| compound | symmetry | system | measured | theory | result |
|---|---|---|---|---|---|
| AuAlHf2O6 | Pmm2 | at 5 GPa | - | PBEsol | lattice parameter a 3.514 angstrom; cell parameter along the b axis 8.894 angstrom; theoretical density 8.972 g/cc; mean nearest-neighbour distance 1.961 angstrom |
| zinc-blende GaN | F-43m | - | GaN (P63mc): volume 11.52 Å³/atom (diffraction) | PBE | V/N 11.9 Å3/atom |
| L12 Pd3La | - | - | - | PET-MAD-S 1.6 (machine-learned potential) | bulk elastic modulus 105 GPa |
| PbCdSe2 | #166 | - | - | MACE-MPA-0 (machine-learned potential) | V/N 26.7 Å3/atom |